Simulation summary

| crystal | symmetry | system | experimental value | theory | result |
|---|---|---|---|---|---|
| cubic Ba₃SbO | Pm-3m, #221 | (110) slab | - | r2SCAN+rVV10 | work function 2.6 eV |
| BaMg2Pb2 | I4/mmm | - | BaMg2Pb2 (CaBe2Ge2 type, P4/nmm): density = 6.5 g/cm³ (measured density) | r2SCAN meta-GGA | density 6.40 g cm⁻³; energy above the convex hull of competing phases 10 meV atom⁻¹; atomization energy per atom 2.72 eV per atom; N(EF) 0.37 per eV per atom |
| hexagonal RbTa₂AsS₂ | P6₃/mmc, #194 | (0001) slab | - | r2SCAN+rVV10 | work function 2.4 eV |
| trigonal K₂BaTe₂ | P-3m1, #164 | (01-12) slab | - | r2SCAN+rVV10 | surface formation energy 0.3 J/m² |
| tetragonal Ba₂Ru₂HgAs₂ | I4/mmm, #139 | - | - | r2SCAN meta-GGA | density 7.69 g cm⁻³; energy above the convex hull of competing phases 30 meV atom⁻¹; atomization energy per atom 4.04 eV per atom; N(EF) 0.51 per eV per atom |
| TiNbB2S2 | P3m1 | - | - | r2SCAN meta-GGA | enthalpy of formation -1.1 eV per atom |
| potarite (PdHg) | P4/mmm | (101) surface | - | GGA-PBE | work function 4.7 eV |
| tetragonal Y₂SbTe | P4/mmm, #123 | - | - | r2SCAN meta-GGA | cell volume per atom 30 Å³/atom |
| LaCoSn2 | Cmcm | - | - | r2SCAN+rVV10 | cell volume per atom 23 Å³/atom |
| orthorhombic Cs₃Cu₂I₅ | Pnma, #62 | - | - | derived from HSE06, and from the study of self-trapping (r2SCAN+rVV10, with the carrier's self-interaction removed) | calculated energy gap minus the level depth of the self-trapped hole polaron 3.13 eV |
| MoAlB MAB phase | Cmcm, #63 | - | formation enthalpy = -132 kJ/mol (layered orthorhombic MoAlB, ceramic, 298 K, thermal analysis and calorimetry with literature data for MoB and Al) | r2SCAN meta-GGA | enthalpy of formation -0.5 eV per atom |
| orthorhombic SrPb | Cmcm, #63 | (010) slab | - | GGA-PBE | surface formation energy 0.3 J/m² |